How well do first-principles methods describe KYbSiS4 (P21)?

### Volume
| source | value | notes |
|---|---|---|
| r2SCANh | 24.43 Å³/atom | calculated |
| r²SCAN | 24.66 Å³/atom | calculated |
| DFT-LDA | 22.2 Å³/atom | calculated |
| vdW-DF3-opt2 | 23.7 Å³/atom | calculated |
| HSE | 24.77 Å³/atom | calculated |
| GGA-PBEsol | 23.79 Å³/atom | calculated |
| MS2 | 24.65 Å³/atom | calculated |
| HSE06+D3 | 22.76 Å³/atom | calculated |
| BEEF-vdW | 25.84 Å³/atom | calculated |
| optB86b-vdW | 23.91 Å³/atom | calculated |
| rev-vdW-DF2 | 23.99 Å³/atom | calculated |
| PBE0 | 24.75 Å³/atom | calculated |
| B3LYP | 26.15 Å³/atom | calculated |
| GGA-PBE | 25.51 Å³/atom | calculated |
| expt. | 24.10 Å³/atom | 298 K, diffraction |